Simulation summary

compound; symmetry; system; functional; remark; result; lab value
vacancy-ordered double perovskite Cs2SnCl6; Fm-3m; -; CHGNet 0.3.0 (machine-learned potential); -; volume per atom 35.1 Å^3/atom; volume 30.97 Å³/atom (diffraction)
GeSc2Se2Te2; R3m; at 3 GPa; PBE+D3(BJ); -; DOS within ~0.2 eV of E_F 0.874 states/eV per atom; -
Ga6Te3Se2S; -; 2D slab, +3% biaxial strain in its plane; DFT (PBE); doubtful; ionisation energy 5.59 eV; -
Mg3CuO4; Pm-3m; on the lattice of Mg3CdO4; r2SCAN meta-GGA; -; bulk modulus B_0 95 GPa; -